According to DFT-PBEsol, half-Heusler CoTiAs has a unit cell dimension a of 5.538 angstrom, a ρ of 7.107 g/cm^3, a mean nearest-neighbour (NN) spacing of 2.398 angstrom, a shortest Ti–neighbor distance in the first coordination shell of 2.398 angstrom and a d_max from Ti to its first coordination shell of 2.398 angstrom.
According to DFT-PBEsol, beta-diplatinum silicide (under uniaxial strain of +3% in the [1-100] direction) has a unit cell dimension a of 6.618 angstrom, a unit-cell edge length c of 3.499 angstrom, a ρ of 16.05 g/cm^3, a mean nearest-neighbour (NN) spacing of 2.413 angstrom, a shortest Si–neighbor distance in the first coordination shell of 2.357 angstrom and a d_max from Si to its first coordination shell of 2.551 angstrom. Experimentally, unstrained Pt2Si (Fe2P type, P-62m) has a = 6.44, c = 3.573 Å. Experimentally, unstrained Pt2Si (β, Fe2P type, P-62m) has a density of 16.271 g/cm³ (X-ray density).
According to PBE+D3(BJ), VSSe (#156) (+0.8% biaxial strain parallel to (0001)) has a unit cell dimension a of 3.248 angstrom, a unit-cell edge length c of 17.27 angstrom, a ρ of 5.114 g/cm^3, a mean nearest-neighbour (NN) spacing of 2.400 angstrom, a shortest S–neighbor distance in the first coordination shell of 2.334 angstrom and a d_max from S to its first coordination shell of 2.357 angstrom.
At the DFT-PBEsol level, AuCs2SbCl6 (#123) shows a unit cell dimension a of 5.223 angstrom, a unit-cell edge length c of 11.08 angstrom, a ρ of 4.379 g/cm^3, a mean nearest-neighbour (NN) spacing of 2.797 angstrom, a shortest Cl–neighbor distance in the first coordination shell of 2.612 angstrom and a d_max from Cl to its first coordination shell of 2.921 angstrom.
At the DFT-PBE level, La2YTiO6 (lanthanum yttrium titanium oxide) (#123) (8 GPa) shows a unit cell dimension a of 4.123 angstrom, a unit-cell edge length c of 8.009 angstrom, a ρ of 6.228 g/cm^3, a mean nearest-neighbour (NN) spacing of 2.148 angstrom and an average nearest-neighbor distance at the 6-coordinate Y site of 2.090 angstrom.
At the DFT-PBE level, WHfO4 (tungsten hafnium oxide) (#65) (-2.4% biaxial strain parallel to (001)) shows a unit cell dimension a of 6.660 angstrom, a b-axis lattice constant of 6.830 angstrom, a unit-cell edge length c of 3.154 angstrom, a ρ of 9.869 g/cm^3, a mean nearest-neighbour (NN) spacing of 2.028 angstrom and a shortest W–neighbor distance in the first coordination shell of 1.990 angstrom.
According to DFT-PBE, Be5ZnO6 (beryllium zinc oxide) (#8) (+1% biaxial strain parallel to (001)) has a unit cell dimension a of 14.94 angstrom, a b-axis lattice constant of 2.808 angstrom, a unit-cell edge length c of 4.541 angstrom, a ρ of 3.598 g/cm^3, a mean nearest-neighbour (NN) spacing of 1.678 angstrom and a shortest Be–neighbor distance in the first coordination shell of 1.595 angstrom.
At the rev-vdW-DF2 level, Pb5C3Ge2 (#156) (4.5 GPa) shows a unit cell dimension a of 3.624 angstrom, a unit-cell edge length c of 19.14 angstrom, a ρ of 9.286 g/cm^3, a mean nearest-neighbour (NN) spacing of 2.440 angstrom, a shortest Pb–neighbor distance in the first coordination shell of 2.244 angstrom and a d_max from Pb to its first coordination shell of 2.963 angstrom.
According to DFT-PBE, ZrRuN2 (zirconium ruthenium nitride) (#166) (+1% biaxial strain parallel to (0001)) has a unit cell dimension a of 3.351 angstrom, a unit-cell edge length c of 13.35 angstrom, a ρ of 8.451 g/cm^3, a mean nearest-neighbour (NN) spacing of 2.212 angstrom, a shortest N–neighbor distance in the first coordination shell of 2.190 angstrom and a d_max from N to its first coordination shell of 2.277 angstrom.
At the DFT-r2SCAN level, CaCuP (calcium copper phosphide) (#194) shows a unit cell dimension a of 4.014 angstrom, a unit-cell edge length c of 7.903 angstrom, a ρ of 4.054 g/cm^3, a mean nearest-neighbour (NN) spacing of 2.560 angstrom, a shortest Cu–neighbor distance in the first coordination shell of 2.317 angstrom and a d_max from Cu to its first coordination shell of 2.317 angstrom. When it is measured, a = 4.055 Å (X-ray diffraction).
At the DFT-PBEsol level, an ultrathin sheet of hafnium disulfide shows a unit cell dimension a of 3.599 angstrom, a mean nearest-neighbour (NN) spacing of 2.533 angstrom and a vertical height h between the lowest and highest atoms of 2.898 angstrom.
According to DFT-PBE, TiRuO3 (titanium ruthenium oxide) (#161) has a unit cell dimension a of 4.876 angstrom, a unit-cell edge length c of 15.16 angstrom, a ρ of 6.285 g/cm^3 and a mean nearest-neighbour (NN) spacing of 1.981 angstrom.
At the DFT-PBE level, ordered Ta0.5Nb0.5P (#44) (+2.4% biaxial strain parallel to (010)) shows a unit cell dimension a of 3.413 angstrom, a b-axis lattice constant of 3.282 angstrom, a unit-cell edge length c of 11.70 angstrom, a ρ of 8.511 g/cm^3, a mean nearest-neighbour (NN) spacing of 2.557 angstrom and a shortest Ta–neighbor distance in the first coordination shell of 2.552 angstrom.
According to DFT-PBEsol, β-silicon nitride (under uniaxial strain of +1.2% in the [1-100] direction) has a unit cell dimension a of 7.686 angstrom, a unit-cell edge length c of 2.907 angstrom, a ρ of 3.160 g/cm^3, a mean nearest-neighbour (NN) spacing of 1.740 angstrom, a shortest Si–neighbor distance in the first coordination shell of 1.737 angstrom and a d_max from Si to its first coordination shell of 1.749 angstrom. As measured, unstrained Si3N4 (P63/m) has a density of 3.2 g/cm³ (ceramic, hot-pressed, >95% Si3N4). As measured, unstrained Si3N4 (β, P63/m) has a = 7.59, c = 2.9 Å.
At the PBE+D3(BJ) level, ordered MoS0.25Se1.75 (#156) shows a unit cell dimension a of 3.261 angstrom, a unit-cell edge length c of 25.29 angstrom, a ρ of 6.906 g/cm^3, a mean nearest-neighbour (NN) spacing of 2.507 angstrom, a shortest Se–neighbor distance in the first coordination shell of 2.524 angstrom and a d_max from Se to its first coordination shell of 2.533 angstrom.
According to PBE+U, Cs2Ti3MnO9 (cesium titanium manganese oxide) (#12) has a unit cell dimension a of 22.12 angstrom, a b-axis lattice constant of 3.827 angstrom, a unit-cell edge length c of 12.52 angstrom and an interaxial angle β in the conventional cell of 113.7 degrees.